Computed values

Within DFT-PBE, K2MgZnF6 (Fm-3m) is found to have a lattice constant a of 8.169 Å.
P incorporated on the Se sublattice (PSe) in LuTlSe2 (R-3m) (12.5% P) was studied in DFT-r2SCAN, where its lattice constant a equals 4.082 Å, its lattice constant c equals 22.77 Å, its mean distance from the doped site to its 3 nearest neighbours equals 2.767 Å and its change in volume per atom equals -2.239 %.
Within DFT-r2SCAN, inverse spinel magnesium gallate (Imma) is found to have a lattice constant a of 5.815 Å, a lattice constant b of 5.898 Å and a lattice constant c of 8.241 Å.
Ge substituting for Si (site 1 of 3) in HfZrCu2Si4 (P4mm) (1 in 16) was studied in DFT-PBE, where its lattice constant a equals 3.706 Å, its lattice constant c equals 9.047 Å, its mean distance from the doped site to its 4 nearest neighbours equals 2.493 Å and its change in volume per atom equals 0.469 %.
Within PBE+D3(BJ), Se incorporated on the I sublattice (SeI) (site 2 of 2) in Ru2Br3I3 (Amm2) (1 in 12) is found to have a lattice constant a of 5.978 Å, a lattice constant b of 11.48 Å, a lattice constant c of 6.614 Å, a mean distance from the doped site to its 2 nearest neighbours of 2.346 Å and a change in volume per atom of -0.826 %.
GaIn2AsSb2 (P3m1) was studied in DFT-PBE, where its lattice constant a equals 4.490 Å and its lattice constant c equals 11.01 Å.
Within DFT-PBE, Co incorporated on the Cu sublattice (CoCu) in CuAg3Cl4 (P-43m) (1 in 4) is found to have a lattice constant a of 5.898 Å, a mean distance from the doped site to its 4 nearest neighbours of 2.316 Å and a change in volume per atom of 0.508 %.
Within DFT-r2SCAN, YSc2InN4 (P2/m) is found to have a lattice constant a of 5.665 Å, a lattice constant b of 3.296 Å, a lattice constant c of 5.725 Å, a density of 5.771 g/cm³, a mean distance to the nearest neighbour of 2.292 Å and a mean distance from Y to its 6 nearest neighbours of 2.376 Å.
B incorporated on the Si sublattice (BSi) (site 2 of 9) in GeSi3 (Cm) (2.78% B) was studied in DFT-PBEsol, where its lattice constant a equals 20.07 Å, its lattice constant b equals 3.859 Å, its lattice constant c equals 6.688 Å, its mean distance from the doped site to its 4 nearest neighbours equals 2.080 Å and its change in volume per atom equals -1.979 %.
Within DFT-PBEsol, In substituting for Ga (site 3 of 5) in Ga5AlAs6 (P3m1) (1 in 20) is found to have a lattice constant a of 4.037 Å, a lattice constant c of 19.73 Å, a mean distance from the doped site to its 4 nearest neighbours of 2.579 Å and a change in volume per atom of 0.876 %.
When ZnRh2O4 (Fd-3m) is measured, a = 8.54 Å (powder). Within DFT-r2SCAN, spinel zinc rhodium oxide is found to have a lattice constant a of 8.533 Å, a density of 7.165 g/cm³, a mean distance to the nearest neighbour of 2.011 Å and a mean distance from Zn to its 4 nearest neighbours of 1.994 Å.
Within DFT-PBEsol, NiCu (C2/m) is found to have a lattice constant a of 7.821 Å, a lattice constant b of 3.510 Å, a lattice constant c of 4.970 Å, a density of 9.400 g/cm³, a mean distance to the nearest neighbour of 2.451 Å and a β of the conventional cell of 108.2 °.
Within DFT-PBEsol, P incorporated on the O sublattice (PO) (next to 3 Ga) in In2GaAlO6 (P-6m2) (4.17% P) is found to have a lattice constant a of 3.307 Å, a lattice constant c of 12.44 Å, a mean distance from the doped site to its 3 nearest neighbours of 2.189 Å and a change in volume per atom of 4.688 %.
In experiments on WP (MnP type, Pnma), the density is 12.06 g/cm³ (direct density measurement). Within DFT-PBEsol, tungsten phosphide (I41md) is found to have a lattice constant a of 3.211 Å, a lattice constant c of 11.10 Å, a density of 12.46 g/cm³, a mean distance to the nearest neighbour of 2.448 Å and a shortest distance between two atoms of 2.448 Å.
InSn2 (P21) was studied in DFT-PBE, where its lattice constant a equals 4.492 Å, its lattice constant b equals 8.370 Å, its lattice constant c equals 9.101 Å, its density equals 6.889 g/cm³, its mean distance to the nearest neighbour equals 3.059 Å and its β of the conventional cell equals 97.00 °.
Ag incorporated on the Pt sublattice (AgPt) in orthorhombic platinum silicide (6.25% Ag) was studied in DFT-PBE, where its lattice constant a equals 5.677 Å, its lattice constant b equals 3.630 Å, its lattice constant c equals 6.010 Å, its mean distance from the doped site to its 10 nearest neighbours equals 2.730 Å and its change in volume per atom equals 0.740 %.
When Ta2Si (I4/mcm) is measured, a = 6.157, c = 5.039 Å (Al2Cu type, tetragonal). Within DFT (LDA), Ta2Si (I4/mcm) is found to have a lattice constant a of 6.104 Å and a lattice constant c of 5.024 Å.
Sb substituting for Sn in Si4Sn3Ge (P-43m) (8.33% Sb) was studied in DFT-r2SCAN, where its lattice constant a equals 5.906 Å, its mean distance from the doped site to its 4 nearest neighbours equals 2.622 Å and its change in volume per atom equals 0.403 %.
MoWTe4 (C2/m) was studied in rVV10, where its lattice constant a equals 29.14 Å, its lattice constant b equals 3.599 Å and its lattice constant c equals 6.234 Å.
Within DFT-PBEsol, Ge incorporated on the Ga sublattice (GeGa) (3-fold site) in iron trigallide (P42/mnm) (4.17% Ge) is found to have a lattice constant a of 6.205 Å, a lattice constant c of 6.463 Å, a mean distance from the doped site to its 3 nearest neighbours of 2.380 Å and a change in volume per atom of -0.164 %.
Within DFT-PBEsol, a free-standing 2D crystal of germanium dibromide is found to have a lattice constant a of 3.970 Å, a mean distance to the nearest neighbour of 2.796 Å, a height between the outermost atoms of 3.201 Å and a mean distance from Br to its 3 nearest neighbours of 2.796 Å.
Within DFT-PBE, Cd incorporated on the Al sublattice (CdAl) (site 1 of 3) in InAlN2 (P3m1) (1 in 9) is found to have a lattice constant a of 3.370 Å, a lattice constant c of 16.55 Å, a mean distance from the doped site to its 4 nearest neighbours of 2.287 Å and a change in volume per atom of 2.207 %.
In experiments on BaN2 (C2/c), a = 7.171, b = 4.395, c = 7.236 Å (powder X-ray diffraction, on the paper's own axes). Within DFT-r2SCAN, barium pernitride (C2/c) is found to have a lattice constant a of 7.135 Å, a lattice constant b of 4.405 Å, a lattice constant c of 7.275 Å and a β of the conventional cell of 104.8 °.
Pt incorporated on the Ni sublattice (PtNi) (next to 8 Al and 6 Ni) in CoNi3Al4 (P4/mmm) (under +1.5% of biaxial strain in the (001) plane, 8.33% Pt) was studied in DFT-PBEsol, where its lattice constant a equals 4.099 Å, its lattice constant c equals 5.656 Å, its mean distance from the doped site to its 14 nearest neighbours equals 2.693 Å and its change in volume per atom equals 1.089 %.
Experiment gives Li2Ca (Fd-3m) a = 8.856 Å (diffraction). Li2Ca (Fd-3m) was studied in DFT-PBEsol, where its lattice constant a equals 8.672 Å.
Al incorporated on the Mn sublattice (AlMn) in Fe2Mn (P-3m1) (11.1% Al) was studied in DFT-PBEsol (remark: not the ground state), where its lattice constant a equals 2.442 Å, its lattice constant c equals 5.989 Å, its mean distance from the doped site to its 12 nearest neighbours equals 2.518 Å and its change in volume per atom equals 1.673 %.
Within DFT-PBEsol, HfTiN2 (P4/mmm) (under +2% of biaxial strain in the (001) plane) is found to have a lattice constant a of 3.158 Å and a lattice constant c of 4.338 Å.
TiTaSi4 (Amm2) was studied in DFT-PBEsol, where its lattice constant a equals 3.574 Å, its lattice constant b equals 3.528 Å, its lattice constant c equals 13.55 Å, its density equals 6.630 g/cm³, its mean distance to the nearest neighbour equals 2.503 Å and its shortest distance between two atoms equals 2.410 Å.
Within DFT-PBEsol, Y incorporated on the Sr sublattice (YSr) in strontium hydride (Fm-3m) (1 in 16) is found to have a lattice constant a of 5.742 Å, a mean distance from the doped site to its 8 nearest neighbours of 2.274 Å and a change in volume per atom of -2.611 %.
Within rVV10, Al2B12CN13 (P1) (close pair) is found to have a lattice constant a of 8.546 Å, a lattice constant b of 8.605 Å, a lattice constant c of 8.513 Å and a shortest distance between the two C atoms of 2.237 Å.
Ge substituting for Ga (next to 1 Ga and 3 Se) in InGa3Te2Se2 (P3m1) (1 in 12) was studied in PBE+D3(BJ), where its lattice constant a equals 4.009 Å, its lattice constant c equals 16.53 Å, its mean distance from the doped site to its 4 nearest neighbours equals 2.587 Å and its change in volume per atom equals 0.322 %.
Na incorporated on the Mg sublattice (NaMg) in MgInAlO4 (R3m) (1 in 4) was studied in DFT-PBEsol, where its lattice constant a equals 3.296 Å, its lattice constant c equals 25.57 Å, its mean distance from the doped site to its 4 nearest neighbours equals 2.146 Å and its change in volume per atom equals 2.242 %.